First-principles data

Task: estimate the PBEsol result for Ru3Rh in No. 187.
Answer: volume 13.4 Å³/atom

Q: What does WC give for MgZn2Se3 in I-4m2?
A: The volume is 24.2 Å³/atom.

Q: What does PBEsol give for marcasite-type RuAs2 in Pnnm?
A: The volume is 16.6 Å³/atom.
When it is measured, the volume is 16.61 Å³/atom (diffraction).

Q: What does LDA give for zinc-blende SiGe in No. 216 (under an applied pressure of 1.5 GPa)?
A: The volume is 20.2 Å³/atom.

Task: estimate the PET-OMAD-S (machine-learned potential) result for GaAlAs2 in No. 166.
Answer: volume 18.4 Å³/atom

Q: What does PET-OMAD-S (machine-learned potential) give for cubic TaC (under an applied pressure of 4 GPa)?
A: The volume is 10.8 Å³/atom.
Experimentally, TaC (Fm-3m) at ambient pressure has a volume of 11.04 Å³/atom (diffraction).

Q: What does r2SCAN give for GaInAs2 in No. 166?
A: The volume is 20.9 Å³/atom.

Q: What does SCC-DFTB (tight binding) give for hexagonal diamond Si in P63/mmc (at 8 GPa)?
A: The volume is 19.0 Å³/atom.
In the lab, Si (Fd-3m) at ambient pressure shows a volume of 20.02 Å³/atom (300 K, diffraction).